Simulation summary

MgSnO3 in R3c, no. 161 was studied in DFT (r2SCAN), where its formation energy equals -2.31 eV/atom.
Sc4Bi3 in I-43d, no. 220 was studied in DFT (r2SCAN), where its shear modulus equals 33 GPa and its Young's modulus equals 85 GPa.
Within GW (G0W0 from r²SCAN), BiO(CH4N2)(CH4PO3N2)(CH5PO3N2)2(OH)2 in P1, no. 1 (start: r²SCAN) is found to have a calculated band gap of 5.13 eV.
Na2MnSnO4 in P2/c, no. 13 was studied in r²SCAN+U, where its density equals 4.97 g/cm³ and its energy above competing phases equals 2 meV/atom.
Within r²SCAN+rVV10, the (110) face of FeCrTeO6 in P4_2nm, no. 102 is found to have a semilocal electron affinity of 5.88 eV and a semilocal ionisation energy of 6.82 eV.
NaSr7Ag8(AsO4)8 in Cm was studied in hybrid DFT (HSE06) (remark: the magnetic order is undecided), where its net magnetic moment equals 0.02 μB/atom.
Within optB86b-vdW, Sb2TeSe2 in R-3m, no. 166 is found to have an exfoliation energy of 24.7 meV/Å².
RbNdS2 in R-3m, no. 166 was studied in r²SCAN+rVV10, where its shear modulus equals 27 GPa and its Young's modulus equals 68 GPa.
B on the Si site in α-Si3N4 was studied in the study of a defect (r²SCAN, against HSE06's band edges, with one trapped carrier's self-interaction removed), where its defect's formation energy in mid-gap, under the growth that favours it equals 1.20 eV.
Within DFT (r2SCAN), Bi6WO12 in R-3 is found to have an energy of the cheapest swap of two unlike atoms of 1.34 eV.
BaPdGe in P2_13, no. 198 was studied in DFT (r2SCAN), where its volume equals 26.3 Å³/atom.
B-type Lu2O3 was studied in a search for hops corrected in HSE06 (with a learned potential, which alone relaxed some or all structures) (remark: here with no correction for the supercell's size), where its migration barrier for O by vacancies along the easiest path, by HSE06 equals 0.65 eV.
The (001) face of CuAl5 in P4/mmm, no. 123 was studied in r²SCAN+rVV10, where its surface energy equals 1.26 J/m2.
half-Heusler ZrNiSn was studied in r²SCAN+rVV10, where its volume equals 18.9 Å³/atom. Measurements on it find a volume of 19.04 Å³/atom (diffraction).
Na3ScBr6 in P-31c, no. 163 (gap: HSE06) was studied in the Bethe-Salpeter equation (on r²SCAN's bands, from HSE06's gap), where its photon energy of the first bright exciton (counted from HSE06's gap) equals 3.31 eV.
Within DFT (r2SCAN), Tm2Ti2O7 in Fd-3m is found to have a density of 7.26 g/cm³ and an energy above competing phases of 16 meV/atom. In the lab, Tm2Ti2O7 (Fd-3m) shows a density of 7010 kg/m³.
Mg2RhCu3 in R-3m was studied in DFT (r2SCAN), where its bulk modulus equals 120 GPa.
Within DFT (r2SCAN), the (10-12) face of LaPt4B in P6/mmm, no. 191 is found to have a surface energy of 1.51 J/m2.
Within HSE06 (on a learned potential's structures, which DFT didn't relax again where its forces were small, with any size correction from that potential's own relaxations, and in HSE06's lattice), CoTa2O6 in P42/mnm is found to have a migration barrier for interstitial Cu along the easiest path, by HSE06 of 0.656 eV.
Sc2TeO6 in P321, no. 150 was studied in DFT (r2SCAN), where its bulk modulus equals 168 GPa.
Sr2Ni5Zn12 in R-3m, no. 166 (compare: elements) was studied in DFT (LDA), where its calculated band gap in LDA equals 0.00 eV.
Within r²SCAN+rVV10, the (110) face of BeCdSn2P4 in I-4, no. 82 is found to have a semilocal electron affinity of 4.20 eV and a semilocal ionisation energy of 5.37 eV.
Within r²SCAN+rVV10, HgCdO2 in C2/m is found to have a volume of 15.1 Å³/atom. Experiment gives it a volume of 15.04 Å³/atom (diffraction).
Within r²SCAN+rVV10, the (100) face of YbNiSb in F-43m, no. 216 is found to have a work function of 3.79 eV.
The (20-1) face of Cu7AuGa8O16 in C2/m, no. 12 was studied in DFT (r2SCAN), where its surface energy equals 0.85 J/m2.
Within DFT (r2SCAN), a neutral vacant O site in KNaTiO3 in C2/c, no. 15 is found to have a change of the net moment by a vacancy of 0.00 μB.
Within HSE06, as a correction to r²SCAN+rVV10, the (110) face of Zn2SnSiP4 in I-4, no. 82 is found to have an ionisation energy by HSE06 of 5.78 eV and an electron affinity by HSE06 of 3.85 eV.
The (010) face of FePd5 in Cmmm, no. 65 was studied in DFT (r2SCAN), where its surface energy equals 1.64 J/m2.
La2InTe in R-3m, no. 166 was studied in r²SCAN+rVV10, where its volume equals 34.5 Å³/atom.
wurtzite CdS in P63mc was studied in r²SCAN+rVV10, where its flatness of the equilibrium shape equals 1 and its mean surface energy of the equilibrium shape equals 0.634 J/m².
Within r²SCAN+rVV10, the (20-1) surface of MnMo2Se4 in C2/m (remark: about 0.4 eV less on a face of like energy) is found to have a semilocal electron affinity of 4.27 eV and a semilocal ionisation energy of 4.58 eV.
ZnAs2 in P2_1/c, no. 14 was studied in hybrid DFT (HSE06), where its calculated least direct gap equals 0.92 eV and its calculated band gap with spin-orbit coupling equals 0.90 eV. As measured, it has a band gap of 0.92 eV and a band gap of 0.9 eV (298 K).